Computed values

DFT (PBE) gives rock-salt InN (Fm-3m) a Hill shear modulus of 95.98 GPa, a Hill-averaged Young's modulus of 240.3 GPa, a c11 of 254.0 GPa, a c12 of 115.4 GPa, a c44 of 119.4 GPa and a Poisson's ratio from the Hill-averaged bulk and shear moduli of 0.252.
DFT (PBE) predicts that CsKI₂ (R3̄m, rhombohedral) (under 2 GPa pressure) has a Hill shear modulus of 6.33 GPa, a Hill-averaged Young's modulus of 17.10 GPa, a c11 of 26.80 GPa, a c12 of 11.40 GPa and a c13 of 17.74 GPa.
PET-OMAD-S (machine-learned potential) predicts that Pb₄C₃Ge (P4̄m2, tetragonal) has a Hill shear modulus of 30.35 GPa, a Hill-averaged Young's modulus of 79.47 GPa, a c11 of 111.7 GPa, a c12 of 43.52 GPa, a c13 of 55.38 GPa and a c33 of 93.12 GPa.
DFT (PBEsol) predicts that Li₂Co₃TaO₈ (R3̄m, rhombohedral) has a Hill shear modulus of 63.69 GPa, a Hill-averaged Young's modulus of 167.2 GPa, a c11 of 253.1 GPa, a c12 of 112.4 GPa, a c13 of 90.91 GPa and a c33 of 248.0 GPa.
MACE-MPA-0 (machine-learned potential) gives Ti4FeIr2Ni (R-3m) a Hill shear modulus of 43.21 GPa, a Hill-averaged Young's modulus of 119.9 GPa, a c11 of 261.7 GPa, a c12 of 152.3 GPa, a c13 of 122.5 GPa and a c33 of 288.1 GPa.
PET-OMat-S (machine-learned potential) gives GeSi₃ (P3m1, trigonal) a Hill shear modulus of 56.31 GPa, a Hill-averaged Young's modulus of 135.8 GPa, a c11 of 156.5 GPa, a c12 of 43.55 GPa, a c13 of 28.08 GPa and a c33 of 181.6 GPa.
DFT (PBEsol) predicts that lanthanum arsenide (P6₃/mmc, hexagonal) (starting prototype: NiAs) has a Hill shear modulus of 33.75 GPa, a Hill-averaged Young's modulus of 86.57 GPa, a total energy with respect to the NaCl-type structure of 218.6 meV per atom and a Fermi velocity averaged over the Fermi surface of 3.389 10⁵ m/s.
MACE-MPA-0 (machine-learned potential) gives Sn2GeS3 (P-3m1) a Hill shear modulus of 24.05 GPa, a Hill-averaged Young's modulus of 63.95 GPa, a c11 of 90.66 GPa, a c12 of 39.19 GPa, a c13 of 54.40 GPa and a c33 of 87.68 GPa.
PBE+D3(BJ) gives Cd2HgS2Se (P3m1) a Hill shear modulus of 14.34 GPa, a Hill-averaged Young's modulus of 39.48 GPa, a c11 of 78.44 GPa, a c12 of 43.66 GPa and a c13 of 38.44 GPa.
GFN1-xTB (tight binding) gives Ga6Al2NAs7 (P3m1) a Hill shear modulus of 27.51 GPa, a Hill-averaged Young's modulus of 71.90 GPa, a c11 of 101.0 GPa, a c12 of 50.13 GPa, a c13 of 32.83 GPa and a c33 of 124.5 GPa.
MACE-MPA-0 (machine-learned potential) gives Ge5Si9 (R3m) a Hill shear modulus of 45.71 GPa, a Hill-averaged Young's modulus of 115.3 GPa, a c11 of 152.1 GPa, a c12 of 51.18 GPa, a c13 of 39.81 GPa and a c33 of 159.7 GPa.
SevenNet-0 (machine-learned potential) gives CrMnZnAl₉ (P6̄m2, hexagonal) a Hill shear modulus of 24.81 GPa, a Hill-averaged Young's modulus of 68.64 GPa, a c11 of 166.9 GPa, a c12 of 92.93 GPa, a c13 of 69.30 GPa and a c33 of 113.5 GPa.
PET-MAD-S 1.6 (machine-learned potential) gives MoHfSiN (R3m, rhombohedral) a Hill shear modulus of 76.02 GPa, a Hill-averaged Young's modulus of 201.2 GPa, a c11 of 248.9 GPa, a c12 of 110.2 GPa, a c13 of 184.6 GPa and a c33 of 338.9 GPa.
PET-OMat-S (machine-learned potential) gives In₃Ga₂AlSb₆ (C2, monoclinic) a Hill shear modulus of 21.55 GPa and a Hill-averaged Young's modulus of 54.86 GPa.
PET-OMAD-S+D3(BJ) (machine-learned potential) predicts that In₄PAs₃ (Cmm2, orthorhombic) has a Hill shear modulus of 26.57 GPa, a Hill-averaged Young's modulus of 69.70 GPa, a Poisson's ratio from the Hill-averaged bulk and shear moduli of 0.312, an empirical-model Hv of 4.012 GPa, a longitudinal sound speed in the polycrystalline material of 4.177 km s⁻¹ and a polycrystalline shear wave velocity of 2.185 km s⁻¹.
rigid-ion Morse (force field) predicts that α-cristobalite silica has a Hill shear modulus of 39.02 GPa, a Hill-averaged Young's modulus of 66.79 GPa, a c11 of 61.54 GPa, a c12 of 8.67 GPa, a c13 of -4.76 GPa and a c33 of 40.92 GPa. Experimentally, SiO2 (P41212) has a shear modulus of 39.1 GPa (Hill average of Brillouin-scattering elastic constants), a Young's modulus of 65.2 GPa (single crystal, Brillouin scattering), a C11 of 59.4 GPa (Brillouin scattering), a C12 of 3.8 GPa (single crystal, Brillouin scattering), a C13 of -4.4 GPa (Brillouin scattering) and a C33 of 42.4 GPa (single crystal, Brillouin scattering).